We ran DFT-PBE on Hf1 N2 Nb1 (No. 123) (remark: without LO-TO splitting) and found that its highest Γ-point phonon frequency is 496 cm⁻¹.
When La1 Li1 O6 Sn2 (No. 225) is calculated with DFT-PBE (remark: without LO-TO splitting), the highest Γ-point phonon frequency is 824 cm⁻¹.
We ran DFT-PBE on Pb1 S2 Sn1 (No. 166) (remark: without LO-TO splitting) and found that its highest Γ-point phonon frequency is 221 cm⁻¹.
We ran SevenNet-l3i5 (machine-learned potential) on As1 Sb1 (No. 160) (sheared by +4.5% between the [11-20] and [0001] axes) (remark: without LO-TO splitting) and found that its highest Γ-point phonon frequency is 190 cm⁻¹.
When Mo1 Pd1 Si3 W1 (No. 38) is calculated with MACE-MPA-0 (machine-learned potential) (remark: without LO-TO splitting), the highest Γ-point phonon frequency is 306 cm⁻¹.
When Ca1 Ge2 Si2 Zr1 (No. 44) is calculated with PET-OMAD-S (machine-learned potential) (remark: without LO-TO splitting), the highest Γ-point phonon frequency is 405 cm⁻¹.
We ran DFT-r2SCAN on Bi2 Br9 Cs3 (No. 164) (remark: without LO-TO splitting) and found that its highest Γ-point phonon frequency is 190 cm⁻¹. In experiments on it, the highest zone-centre phonon is 190 cm⁻¹ (vacancy-ordered layered perovskite, 300 K, Raman spectroscopy).
We ran DFT-PBEsol on fluorite-type PtAl2 (Fm-3m) (-2% biaxial strain in the (001) plane) (remark: without LO-TO splitting) and found that its highest Γ-point phonon frequency is 325 cm⁻¹.
When FeSbAs (Pmn21) (-1% biaxial strain in the (001) plane) is calculated with DFT-PBE (remark: without LO-TO splitting), the highest Γ-point phonon frequency is 306 cm⁻¹.
When Cd2PI (P3m1) (-2.4% biaxial strain in the (0001) plane) is calculated with rev-vdW-DF2 (remark: without LO-TO splitting), the highest Γ-point phonon frequency is 298 cm⁻¹.
When Al1 P1 S2 Te2 (No. 5) ((001) in-plane biaxial strain of +3%) is calculated with PBE+D3(BJ) (remark: without LO-TO splitting), the highest Γ-point phonon frequency is 513 cm⁻¹.
When Co1 Fe2 Ni5 Pt4 (No. 25) is calculated with MACE-MPA-0 (machine-learned potential) (remark: without LO-TO splitting), the highest Γ-point phonon frequency is 238 cm⁻¹.
When rock-salt LaAs (Fm-3m) (+1% uniaxial strain along [111], other dimensions held) is calculated with DFT-PBEsol (remark: without LO-TO splitting), the highest Γ-point phonon frequency is 129 cm⁻¹.
When Au1 Bi2 Tl1 (No. 123) is calculated with SevenNet-0 (machine-learned potential) (remark: doubtful: it relaxed to a cell whose proportions differ from the given one's by over 8%; without LO-TO splitting), the highest Γ-point phonon frequency is 67 cm⁻¹.
We ran GFN1-xTB (tight binding) on ordered Sn0.25Ge0.75 (No. 164) ((0001) in-plane biaxial strain of -0.8%) (remark: without LO-TO splitting) and found that its highest Γ-point phonon frequency is 247 cm⁻¹.
When Cr4GeS8 (F-43m) is calculated with PET-OMat-S (machine-learned potential) (remark: without LO-TO splitting), the highest Γ-point phonon frequency is 485 cm⁻¹.
When CoRh2CuAl8 (Cmmm) is calculated with MACE-MPA-0 (machine-learned potential) (remark: without LO-TO splitting), the highest Γ-point phonon frequency is 376 cm⁻¹.
We ran PET-OMat-S (machine-learned potential) on a freestanding sheet of Cd1 F2 (uniaxially strained by +1.6% along a shortest lattice vector) (remark: without LO-TO splitting) and found that its highest Γ-point phonon frequency is 292 cm⁻¹.
We ran DFT-r2SCAN on K1 La1 O6 Ru2 (No. 38) ((001) in-plane biaxial strain of +3.6%) (remark: without LO-TO splitting) and found that its highest Γ-point phonon frequency is 694 cm⁻¹.
We ran DFT-PBE on HgZnSSe (R3m) (+3% biaxial strain in the (0001) plane, other dimensions held) (remark: without LO-TO splitting) and found that its highest Γ-point phonon frequency is 238 cm⁻¹.
When wurtzite AlAs (No. 186) ((10-10) in-plane biaxial strain of -2%) is calculated with DFT-PBEsol (remark: without LO-TO splitting), the highest Γ-point phonon frequency is 372 cm⁻¹. As measured, unstrained AlAs (zinc blende, F-43m) has a highest zone-centre phonon of 363 cm⁻¹ (Raman).
We ran DFT (LDA) on rock-salt TiC (remark: without LO-TO splitting) and found that its highest Γ-point phonon frequency is 552 cm⁻¹.
When CoCuAl2 (P4/mmm) (at 8 GPa) is calculated with DFT-PBE (remark: without LO-TO splitting), the highest Γ-point phonon frequency is 387 cm⁻¹.
We ran DFT-PBE on LiBiO3 (R-3c) (remark: without LO-TO splitting) and found that its highest Γ-point phonon frequency is 585 cm⁻¹.
When rock-salt SrTe (Fm-3m) (-2.4% uniaxial strain along [001]) is calculated with DFT-PBE (remark: without LO-TO splitting), the highest Γ-point phonon frequency is 133 cm⁻¹.
We ran MACE-MPA-0 (machine-learned potential) on C2 Si1 Zr1 (No. 156) (remark: without LO-TO splitting) and found that its highest Γ-point phonon frequency is 712 cm⁻¹.
We ran Stillinger-Weber (force field) on a freestanding sheet of S1 Se1 W1 (+3% in-plane uniaxial strain perpendicular to the shortest lattice vector, other dimensions fixed) (remark: without LO-TO splitting) and found that its highest Γ-point phonon frequency is 460 cm⁻¹.
We ran MACE-MPA-0 (machine-learned potential) on C2 Ta1 V1 (No. 123) (remark: without LO-TO splitting) and found that its highest Γ-point phonon frequency is 570 cm⁻¹.
We ran PET-OMat-S (machine-learned potential) on Hf2 O6 Sn1 Sr1 (No. 123) (under 3 GPa pressure) (remark: without LO-TO splitting) and found that its highest Γ-point phonon frequency is 787 cm⁻¹.
When Pt4In5Ga3 (P-43m) is calculated with MACE-MPA-0 (machine-learned potential) (remark: without LO-TO splitting), the highest Γ-point phonon frequency is 173 cm⁻¹.
We ran DFT-PBE on HfSiO4 (Cmmm) (-3% biaxial strain in the (001) plane) (remark: without LO-TO splitting) and found that its highest Γ-point phonon frequency is 897 cm⁻¹. Experiment gives unstrained HfSiO4 (I41/amd) a highest zone-centre phonon of 1018 cm⁻¹ (Raman spectroscopy).
When Ge2 Hf1 O8 Si1 (No. 5) is calculated with DFT-PBE (remark: without LO-TO splitting), the highest Γ-point phonon frequency is 1022 cm⁻¹.